{"compound": "O7STe2", "space_group": "Pmn2_1", "method": "DFT-r2SCAN", "na": 2.061, "n (E ∥ b)": 1.987, "n (E ∥ c)": 2.027}
{"compound": "ordered W0.5Mo0.5Se0.5S1.5", "space_group": "P3m1", "method": "r²SCAN and r²SCAN+rVV10", "ordinary index of refraction no (E ⊥ c)": 3.797, "n (E ∥ c)": 2.416}
{"compound": "AgIn5Te8", "space_group": "P-42m", "method": "r²SCAN and r²SCAN+rVV10", "ordinary index of refraction no (E ⊥ c)": 3.053, "n (E ∥ c)": 3.066}
{"compound": "Rb2S3", "space_group": "Cmc21", "method": "r²SCAN and r²SCAN+rVV10", "na": 2.080, "n (E ∥ b)": 1.771, "n (E ∥ c)": 1.873}
{"compound": "SrAg2SnSeS3", "space_group": "P1", "method": "r²SCAN and r²SCAN+rVV10", "refractive index with the optical electric field at polar angle 88° from the z-axis and azimuthal angle −131° from the x-axis": 2.401, "refractive index with the optical electric field at polar angle 55° from the z-axis and azimuthal angle 137° from the x-axis": 2.635, "refractive index with the optical electric field at polar angle 36° from the z-axis and azimuthal angle −38° from the x-axis": 2.721}
{"compound": "α-Na2S2", "space_group": "P-62m", "method": "DFT-r2SCAN", "ordinary index of refraction no (E ⊥ c)": 1.715, "n (E ∥ c)": 2.133}
{"compound": "AlCdSbSe", "space_group": "R3m", "method": "r²SCAN and r²SCAN+rVV10", "ordinary index of refraction no (E ⊥ c)": 2.850, "n (E ∥ c)": 2.864}
{"compound": "K3LiO7P2", "space_group": "C222_1", "method": "DFT-r2SCAN", "na": 1.530, "n (E ∥ b)": 1.519, "n (E ∥ c)": 1.530}
{"compound": "Bi2NiRuZr2", "space_group": "I-42d", "method": "DFT-r2SCAN", "ordinary index of refraction no (E ⊥ c)": 4.419, "n (E ∥ c)": 4.445}
{"compound": "AsO7PZn2", "space_group": "Cm", "method": "DFT-r2SCAN", "refractive index with the optical electric field at polar angle 40° from the z-axis and azimuthal angle 180° from the x-axis": 1.782, "n (E ∥ b)": 1.793, "refractive index with the optical electric field at polar angle 50° from the z-axis and azimuthal angle 0° from the x-axis": 1.816}
{"compound": "Pb3Zn3(TeO6)(PO4)2", "space_group": "P321", "method": "DFT-r2SCAN", "ordinary index of refraction no (E ⊥ c)": 1.932, "n (E ∥ c)": 1.913, "lab value": "Pb3Zn3(TeO6)(PO4)2 (kuksite, Cmmm): refractive index = 1.981 (at 589 nm, greatest principal value)"}
{"compound": "As2CaIn2O7", "space_group": "R32", "method": "DFT-r2SCAN", "ordinary index of refraction no (E ⊥ c)": 1.841, "n (E ∥ c)": 1.733}
{"compound": "Ga2AlAsSe3", "space_group": "Cm", "method": "r²SCAN and r²SCAN+rVV10", "refractive index with the optical electric field at polar angle 72° from the z-axis and azimuthal angle 0° from the x-axis": 2.674, "refractive index with the optical electric field at polar angle 18° from the z-axis and azimuthal angle 180° from the x-axis": 2.705, "n (E ∥ b)": 2.738}
{"compound": "Ti3TeO8", "space_group": "P1", "method": "DFT-r2SCAN", "refractive index with the optical electric field at polar angle 78° from the z-axis and azimuthal angle −59° from the x-axis": 1.777, "refractive index with the optical electric field at polar angle 33° from the z-axis and azimuthal angle −168° from the x-axis": 1.848, "refractive index with the optical electric field at polar angle 60° from the z-axis and azimuthal angle 38° from the x-axis": 1.998}
{"compound": "CuInSe2", "space_group": "I-42m", "method": "DFT-r2SCAN", "ordinary index of refraction no (E ⊥ c)": 2.628, "n (E ∥ c)": 2.649, "lab value": "CuInSe2 (I-42d): refractive index = 2.95 (at 1378 nm, along c, spectroscopic ellipsometry); CuInSe2 (chalcopyrite, I-42d): refractive index = 2.937 (single crystal, at 1378 nm, in the basal plane, 300 K, spectroscopic ellipsometry)"}
{"compound": "HgZn2S3", "space_group": "Fdd2", "method": "DFT-r2SCAN", "na": 2.543, "n (E ∥ b)": 2.530, "n (E ∥ c)": 2.514}
{"compound": "Cu3S2TaTe2", "space_group": "Cmm2", "method": "DFT-r2SCAN", "na": 2.802, "n (E ∥ b)": 2.633, "n (E ∥ c)": 2.618}
{"compound": "Ta3SBr7", "space_group": "Cm", "method": "r²SCAN and r²SCAN+rVV10", "n (E ∥ z)": 2.112, "na": 2.586, "n (E ∥ b)": 2.596}
{"compound": "SrTaO2N", "space_group": "Cc", "method": "DFT-r2SCAN", "refractive index with the optical electric field at polar angle 55° from the z-axis and azimuthal angle 0° from the x-axis": 2.279, "n (E ∥ b)": 2.468, "n (E ∥ c)": 2.639}
{"compound": "AlNNd2O3", "space_group": "I4mm", "method": "DFT-r2SCAN", "ordinary index of refraction no (E ⊥ c)": 2.343, "n (E ∥ c)": 2.307}
{"compound": "ordered PbZr0.5Ti0.5O3", "space_group": "Cm", "method": "DFT-r2SCAN", "refractive index with the optical electric field at polar angle 79° from the z-axis and azimuthal angle 180° from the x-axis": 2.321, "refractive index with the optical electric field at polar angle 11° from the z-axis and azimuthal angle 0° from the x-axis": 2.435, "n (E ∥ b)": 2.458, "lab value": "PbZr0.5Ti0.5O3 (alloy, P4mm): refractive index = 2.54 (film, ellipsometry at 633 nm)"}
{"compound": "ordered Ba0.5Sr0.5NiO3", "space_group": "P-6m2", "method": "r²SCAN and r²SCAN+U", "ordinary index of refraction no (E ⊥ c)": 2.110, "n (E ∥ c)": 2.820}
{"compound": "AsB2P", "space_group": "I-42d", "method": "DFT-r2SCAN", "ordinary index of refraction no (E ⊥ c)": 3.022, "n (E ∥ c)": 3.017}
{"compound": "boehmite (AlHO2)", "space_group": "Cmc2_1", "method": "DFT-r2SCAN", "na": 1.641, "n (E ∥ b)": 1.659, "n (E ∥ c)": 1.668, "lab value": "refractive index = 1.661 (at 589 nm, greatest principal value, optical mineralogy), refractive index = 1.646 (at 589 nm, least principal value, optical mineralogy)"}